Q: What does HLE17 give for bismuth incorporated on the tellurium sublattice (Bi_Te) in Cs2TeI4 [#139] (substitution level 1/4)?
A: The net spin moment of the cell is 1 μB and the largest spin moment on one atom is 0.485 μB.

Q: What does PET-OMat-S+D3(BJ) (machine-learned potential) give for a sheet of InSe3 [P1] (1 layer)?
A: The formation energy is -0.16 eV/atom.

Q: What does DFT (PBEsol) give for CrMoTa2N4 [#187]?
A: The elastic constant C33 is 803.2 GPa, the elastic constant C44 is 216.9 GPa, the Poisson's ratio (Hill average) is 0.241, the longitudinal speed of sound in a polycrystal is 7.362 km/s, the transverse speed of sound in a polycrystal is 4.300 km/s and the elastic Debye temperature is 664.6 K.

Experimentally, undoped WBa2O5 (Pnma) has a band gap of 3.9 eV (powder, UV-vis diffuse reflectance).
Task: estimate the DFT (PBEsol) result for manganese incorporated on the tungsten sublattice (Mn_W) in WBa2O5 [#62] (substitution level 1/4) (remark: doubtful).
Answer: calculated widest gap near the Fermi level 0.824 eV

Task: estimate the DFT (PBEsol) result for neutral antisite magnesium on the aluminum sublattice (Mg_Al) in AlMg2NaS4 [#121] (pure-element reservoirs, 64-atom supercell).
Answer: formation energy 1.99 eV

Task: estimate the r2SCAN meta-GGA result for Cs2Te3 [#71].
Answer: volume 44.4 Å³/atom

Task: estimate the BEEF-vdW result for the (10-10) surface of Cs5CuAs2 [R-3m] (8.8 Å film) (remark: doubtful: it includes the strain energy of another functional's geometry).
Answer: surface energy 0.20 J/m2

Q: What does r2SCAN meta-GGA give for a neutral native rubidium interstitial (Rb_i) in RbHS [#160] (36 atoms per supercell) (remark: doubtful)?
A: The net spin moment of the cell is 0.999 μB.

Q: What does HISS give for the (100) surface plane of CuLi5O4 [#2] (film thickness 9.9 Å)?
A: The calculated smallest direct gap is 3.545 eV.

Q: What does PET-OMat-S (machine-learned potential) give for the (10-10) surface plane of CdCaCs2I6 [#164] (film thickness 7.1 Å)?
A: The surface energy is 0.03 J/m2.

Q: What does r2SCAN+D3(BJ) give for tellurium incorporated on the selenium sublattice (Te_Se) (6-fold site) in Bi8Se3 [#12] (substitution level 1/9)?
A: The lattice constant a is 7.599 Å, the lattice constant b is 4.367 Å, the lattice constant c is 21.75 Å, the mean distance from the doped site to its 6 nearest neighbours is 3.183 Å and the change in volume per atom is 0.859 %.

Q: What does HSE06 hybrid DFT give for the (11-20) surface plane of GaHf4AsN2 [#187] (film thickness 6.6 Å) (remark: doubtful: it includes the strain energy of another functional's geometry)?
A: The surface energy is 1.82 J/m2.